Simulation summary

crystal & functional & result & measured \\
\hline
B1 TiC & r2SCAN meta-GGA & cell volume per atom 10 A^3/atom & volume 10.13 Å³/atom (diffraction) \\
chalcopyrite CdSiP2 & DFT (PBE) & me* 0.35 mₑ & - \\